First-principles data

Calculations on Hg3Zn2Se5 [R3m] with DFT-PBEsol (remark: without LO-TO splitting) yield a highest optical phonon frequency at Γ of 220 cm^-1.
Calculations on AuKC₂ [P4₂/mmc] with DFT-r2SCAN yield a calculated minimum vertical band gap of 2.232 eV.
Calculations on CrCaOTe [Pmn2₁] with DFT-PBEsol yield an E_form of -1.39 eV/atom.
With DFT-PBEsol, we obtain for Cd2Zn2S3Te [R3m] (-1% biaxial strain in the (0001) plane) a strain energy per atom of 1.495 meV/atom and a mean in-plane stress (negative in compression) of -1.016 GPa.
With PET-MAD-S 1.6+D3(BJ) (machine-learned potential), we obtain for Al₂SrO₄ [Fd3̄m] a compression modulus of 162 GPa.
Calculations on CaLa2ZrO6 [R-3] with DFT-PBEsol yield a single-crystal elastic constant C13 of 40.14 GPa, a single-crystal elastic constant C33 of 139.3 GPa, a single-crystal elastic constant C44 of 47.74 GPa, a Poisson's ratio (Hill) of 0.263, a v_L (polycrystal) of 5.520 km/s and a polycrystalline shear wave velocity of 3.129 km/s.
With DFT-HSE06, we obtain for MoW₄Ta₂ [R3̄m] a single-crystal elastic constant C33 of 416.0 GPa, a single-crystal elastic constant C44 of 157.5 GPa, a Poisson's ratio (Hill) of 0.298, a v_L (polycrystal) of 5.188 km/s, a polycrystalline shear wave velocity of 2.783 km/s and an elastic-constant Debye temperature T_D of 365.0 K.
Calculations on ScZrV2Sb2 [I4mm] with DFT-r2SCAN (remark: without LO-TO splitting) yield a highest optical phonon frequency at Γ of 286 cm^-1.
With optB88-vdW, we obtain for Pb₂HfGeO₈ [Cmmm] a calculated band gap of 0.44 eV.
Calculations on CuP₂ [P2₁/c] with DFT-HSE06 yield a calculated band gap of 1.55 eV. As measured, it has a band gap of 1.51 eV (optical absorption edge at room temperature).
Calculations on Ga₄PAs₂Sb [P4̄m2] with GFN1-xTB (tight binding) yield a single-crystal elastic constant C44 of 34.67 GPa, a Poisson's ratio (Hill) of 0.300, an estimated Vickers hardness (empirical correlation) of 4.166 GPa, a v_L (polycrystal) of 4.455 km/s, a polycrystalline shear wave velocity of 2.382 km/s and an elastic-constant Debye temperature T_D of 271.5 K.
Calculations on KSbTe2 [R-3m] with DFT-r2SCAN yield a density ρ of 4.816 g/cm^3, an average nearest-neighbor distance ⟨d_NN⟩ of 3.212 Å, a lattice parameter a of 4.478 Å, a cell parameter along the c axis of 24.78 Å and a mean distance d_avg of the 6 nearest atoms from the K site of 3.537 Å.
Calculations on LuCu4In [F-43m] (+1.2% biaxial strain in the (001) plane) with PET-MAD-S 1.6 (machine-learned potential) yield a strain energy per atom of 2.165 meV/atom and a mean in-plane stress (negative in compression) of 1.976 GPa.
With DFT-r2SCAN, we obtain for B2 VRu [Pm-3m] (+1.5% uniaxial strain along [111]) a mean atomic volume of 13.4 Å³/atom. In the lab, unstrained VRu (Pm-3m) shows a volume of 13.50 Å³/atom (diffraction).
Calculations on Ba2SrInN [P4/mmm] with MS2 yield a mean density of states in a window of roughly ±0.2 eV centred on E_F of 1.289 states/eV per atom.
With rMS-RPBEl, we obtain for δ-WN [P-6m2] (+1.8% shear strain between [1-100] and [11-20]) a mean density of states in a window of roughly ±0.2 eV centred on E_F of 0.500 states/eV per atom, a Fermi-surface average of v_F of 7.308 10⁵ m/s, a strain energy per atom of 2.569 meV/atom and a shear stress of 4.393 GPa.